compound	symmetry	experiment	functional	calculated electronic band gap [eV]
Na4CdP2	R-3m, No. 166	-	hybrid DFT (HSE06)	1.46
RbAg2VS4	Ama2, No. 40	-	r2SCAN+rVV10	1.11
delafossite CuRhO2	R-3m	optical gap = 1.9 eV (roughly, at an unstated temperature, by diffuse reflectance, on a powder)	an optimally tuned hybrid with spin-orbit coupling	2.30
NOF	P212121, No. 19	-	hybrid DFT (HSE06)	5.00
SbOF	P21/m, No. 11	-	hybrid DFT (HSE06)	4.34
CaOsBeH6	P3m1, No. 156	-	DFT (PBE)	2.96
Li3YBi2	Pmn21	-	hybrid DFT (HSE06)	0.89
RbF3	I41/amd, No. 141	-	hybrid DFT (HSE06)	4.47